Simulation summary

WC run on BaTeBr6 (C2/m) (remark: without LO-TO splitting) finished: highest zone-center phonon frequency = 199 cm⁻¹
SevenNet-l3i5 (machine-learned potential) run on Rb3CrS4 (I-43m) (remark: without LO-TO splitting) finished: highest zone-center phonon frequency = 461 cm⁻¹
MACE-MPA-0 (machine-learned potential) run on Ag4Au4Cu (No. 121) (remark: without LO-TO splitting) finished: highest zone-center phonon frequency = 198 cm⁻¹
PET-OMat-S (machine-learned potential) run on AgIr7 (No. 42) (remark: without LO-TO splitting) finished: highest zone-center phonon frequency = 222 cm⁻¹
r²SCAN+D4 run on C6H6Al2F2O4 (P-1) (remark: without LO-TO splitting) finished: highest zone-center phonon frequency = 3653 cm⁻¹
DFT (PBEsol) run on Ag2Cl6InNa (No. 146) (remark: without LO-TO splitting) finished: highest zone-center phonon frequency = 266 cm⁻¹
DFT (PBEsol) run on Ba2Si3O8 (P21) (remark: without LO-TO splitting) finished: highest zone-center phonon frequency = 1132 cm⁻¹
PET-MAD-S 1.6 (machine-learned potential) run on Al2AsInP2 (No. 156) (remark: without LO-TO splitting) finished: highest zone-center phonon frequency = 451 cm⁻¹
EAM (force field) run on Al3Ni (No. 47), (001) plane strained biaxially by -1.6% (remark: without LO-TO splitting) finished: highest zone-center phonon frequency = 355 cm⁻¹
rVV10 run on C6H8O2 (No. 15), pressure: 4 GPa (remark: without LO-TO splitting) finished: highest zone-center phonon frequency = 3160 cm⁻¹
SevenNet-l3i5 (machine-learned potential) run on CaRhSe3 (No. 63) (remark: without LO-TO splitting) finished: highest zone-center phonon frequency = 214 cm⁻¹
DFT (r2SCAN) run on AuCu3-type Pt3Y (remark: without LO-TO splitting) finished: highest zone-center phonon frequency = 197 cm⁻¹
rVV10 run on BiCuSn (No. 107) (remark: without LO-TO splitting) finished: highest zone-center phonon frequency = 111 cm⁻¹
MACE-MPA-0 (machine-learned potential) run on NbO7Y3 (No. 62) (remark: without LO-TO splitting) finished: highest zone-center phonon frequency = 849 cm⁻¹
WC run on CaC2 (P-1) (remark: without LO-TO splitting) finished: highest zone-center phonon frequency = 1835 cm⁻¹ [measured: CaC2 (I4/mmm): highest zone-centre phonon 1858 cm⁻¹ (Raman)]
r²SCAN+D3(BJ) run on Br2Hg (No. 36), pressure: 4.5 GPa (remark: doubtful; without LO-TO splitting) finished: highest zone-center phonon frequency = 174 cm⁻¹
DFT (PBEsol) run on AuLaO2 (No. 13) (remark: without LO-TO splitting) finished: highest zone-center phonon frequency = 551 cm⁻¹
SevenNet-l3i5 (machine-learned potential) run on TiFe5Co3 (Imm2) (remark: without LO-TO splitting) finished: highest zone-center phonon frequency = 326 cm⁻¹
PET-MAD-S 1.6 (machine-learned potential) run on ClF2NaSn (No. 11) (remark: without LO-TO splitting) finished: highest zone-center phonon frequency = 437 cm⁻¹
DFT (LDA) run on Ni2Ga2Se5 (P-3m1) (remark: without LO-TO splitting) finished: highest zone-center phonon frequency = 300 cm⁻¹
PET-MAD-S 1.6 (machine-learned potential) run on FrHgLiSe2 (No. 119) (remark: without LO-TO splitting) finished: highest zone-center phonon frequency = 268 cm⁻¹
hybrid DFT (HSE06) run on Ta4C3P (R-3m) (remark: without LO-TO splitting) finished: highest zone-center phonon frequency = 678 cm⁻¹
SevenNet-l3i5 (machine-learned potential) run on Mg2PbSe4Zn (No. 6) (remark: without LO-TO splitting) finished: highest zone-center phonon frequency = 261 cm⁻¹
SevenNet-l3i5 (machine-learned potential) run on TaCoNi2 (Pmmn) (remark: without LO-TO splitting) finished: highest zone-center phonon frequency = 248 cm⁻¹